Simulation summary

compound; space group; case; functional; remark; maximum site-projected spin moment [μB]; measured
Ni4O5Zn; #12; -; r2SCAN+rVV10; not the ground state; 1.690; -
Cs2Rb2RhO4; Cm; -; DFT (LDA); doubtful: the run may have ended in a false, metastable or unconverged electronic or spin state; 0.033; -
Pb2FeTaO6; I4/m; (100) surface, 5.6 Å film; rMS-RPBEl; not the ground state; 4.004; -
Cs2RuF2Br4; I4/mmm; -; DFT-PBEsol; -; 1.509; -
(1 0 0) Cr3O8Zn2 surface; #12; 4.7 Å film; DFT-HSE06; -; 1.833; -
N4Sc2SnZn; #6; V_Sn^{0}, 32-atom cell; DFT-PBEsol; -; 0.661; -
HK3Te; #221; Bi_Te, 1 in 8; r2SCAN+D4; doubtful: differences from other cells or methods may come from unequal k-meshes, smearings or other settings; 0.629; -
AgCo2NiF8; -; (010) film, about 10 Å thick (on the ordered crystal's own axes); DFT-HSE06; not the ground state; 3.033; -
zircon-type dysprosium orthovanadate; -; -; PBE0; -; 4.940; ordered moment = 9 μB (for Dy, 1.85 K)
Se3V2; #2; -; DFT-HSE06; not the ground state; 2.063; -
CdI2-type cobaltous bromide; -; two-dimensional crystal, 1 layer; mTASK; -; 2.733; -
CrSiTe3 (chromium silicon tritelluride); #148; -; rev-vdW-DF2; -; 3.021; ordered moment = 2.86 μB (layered rhombohedral, single crystal, for Cr, 2 K, dc magnetization)
TcCl3 (technetium(III) chloride); #166; Ru_Tc, 1 in 6; r2SCAN+rVV10; doubtful: the cells may be in different spin or electronic states, so their differences needn't come from the stated change; 0.991; -
(0001) hexagonal diuranium trinitride surface; -; 5.7 Å film; HSEsol; -; 1.381; -
cupric molybdate-III; -; Pd_Cu, 1 in 4; DFT-r2SCAN; not the ground state; 0.681; -
(11-20) Cs2F6Fe surface; #164; 9.1 Å film; DFT-r2SCAN; -; 3.293; -
CoO8Cl2; R-3; sheet, 1 layer; DFT (LDA); -; 2.543; -
ScCo; Pm-3m; -; DFT (LDA); -; 0.000; -
K2PtBr4 (potassium bromoplatinite); #123; Se_Br, 1 in 16; DFT-PBEsol; doubtful: the result may have an error that comes from the set-up or the analysis; 0.337; -
CClO2Pb; #12; P_C, 1 in 8; optB86b-vdW; doubtful: the cell's symmetry or starting geometry may have kept it from a lower structure; 0.175; -
Mo3Ni2O8; #186; Sb_Mo, 1 in 6; DFT-r2SCAN; -; 1.661; -
Mn3Al9Si; P63/mmc; -; SOGGA; doubtful: the moment doesn't fit the electron count, so bands are partly filled on this k-mesh; 1.024; -
Bi2MnO6Zn; #146; -; r2SCAN+rVV10; -; 2.608; -
BaCuO7P2; #2; -; DFT-r2SCAN; -; 0.732; -